First-principles data

When Fe1 N1 O2 Sr1 in P4/mmm (under 5 GPa pressure) is calculated with SevenNet-l3i5 (machine-learned potential), the average volume per atom is 11.5 Å³ per atom.
We ran GGA-PBEsol on Pb1 Se3 Te2 Zn4 in R3m and found that its average volume per atom is 26.9 Å³ per atom.
When Hf2Au in I4/mmm (+1.5% biaxial strain in the (001) plane) is calculated with revPBE, the average volume per atom is 21.0 Å³ per atom. As measured, unstrained Hf2Au (I4/mmm) has a volume of 20.19 Å³/atom (diffraction).
We ran PET-OMat-S+D3(BJ) (machine-learned potential) on Nb1 O8 Ti2 V1 in Cm (ε_biax = -2% in the (001) plane) and found that its average volume per atom is 12.4 Å³ per atom.